La2(C4O4)(SO4)2·4H2O (P21/c): calculated and measured properties

### Volume
| source | value | notes |
|---|---|---|
| r2SCAN+rVV10 | 10.55 Å³/atom | calculated |
| lab | 10.85 Å³/atom | diffraction |